crystal & symmetry & theory & volume [Å³ per atom] & measured \\
\hline
Ac2NiRhO6 & P21/c & r2SCAN+U & 12.8 & - \\
MnLuKS$_3$ & No. 63 & r2SCAN meta-GGA & 24.3 & - \\
Ac3SbN2 & Cmcm & r2SCAN+rVV10 & 29.7 & - \\
Fe$_2$LiCsCl$_6$ & No. 1 & r2SCAN+U+rVV10 & 28.1 & - \\
NpTlRb$_2$Br$_6$ & No. 14 & r2SCAN+U & 39.7 & - \\
monoclinic PbN2I2 & C2/m, #12 & r2SCAN+rVV10 & 35.5 & - \\
C$_5$H$_{11}$N$_3$S & No. 14 & r2SCAN+rVV10 & 8.6 & volume = 9.62 Å³/atom (220 K, diffraction) \\
P$_5$N$_5$Br$_{10}$ & No. 2 & r2SCAN+rVV10 & 25.5 & volume = 25.67 Å³/atom (diffraction) \\
CrMg$_{14}$Sb & No. 187 & r2SCAN meta-GGA & 22.0 & - \\
SrAg3Ti4O12 & Im-3 & r2SCAN meta-GGA & 11.0 & - \\
RhLaSr$_2$Ba & No. 123 & r2SCAN meta-GGA & 42.7 & - \\
ZnRhNi & No. 164 & r2SCAN meta-GGA & 12.5 & - \\
Bi$_2$Pt$_2$Sr & No. 129 & r2SCAN+rVV10 & 25.3 & - \\
AgNaCsBr$_3$ & No. 11 & r2SCAN+rVV10 & 32.7 & - \\
V$_3$K$_2$Br$_8$ & No. 12 & r2SCAN+U+rVV10 & 30.2 & - \\
PdCuBi$_2$O$_6$ & No. 14 & r2SCAN+U & 12.7 & - \\
Pu$_2$Tl$_3$SbSe$_6$ & No. 12 & r2SCAN+rVV10 & 29.4 & - \\
Pt$_5$CrP & No. 123 & r2SCAN meta-GGA & 15.1 & - \\
TlFrSb & No. 12 & r2SCAN+rVV10 & 43.3 & - \\
PtMg$_8$Si$_2$ & No. 12 & r2SCAN meta-GGA & 19.3 & - \\
Pt$_6$TaSc & No. 123 & r2SCAN meta-GGA & 15.7 & - \\
LaGaPoO6 & P-31c & r2SCAN meta-GGA & 14.1 & - \\
La2IrAg & Pnma & r2SCAN meta-GGA & 27.1 & - \\
UCuAc$_2$S$_6$ & No. 12 & r2SCAN meta-GGA & 24.2 & - \\
Bi$_2$SnIn$_2$Ba & No. 26 & r2SCAN+rVV10 & 33.5 & - \\
PbIn2CrF8 & P-1 & r2SCAN+U & 15.5 & - \\
C14H10CdN12S2 & P21/c & r2SCAN+rVV10 & 11.4 & - \\
BiZr$_2$ & No. 63 & r2SCAN meta-GGA & 23.3 & - \\
VPd9Al2 & P4/mmm & r2SCAN meta-GGA & 14.5 & - \\
Fe$_3$B$_2$ & No. 127 & r2SCAN meta-GGA & 8.8 & - \\
Rh$_2$LaB$_2$ & No. 70 & r2SCAN meta-GGA & 15.1 & - \\
AlZnHf & No. 74 & r2SCAN meta-GGA & 16.5 & - \\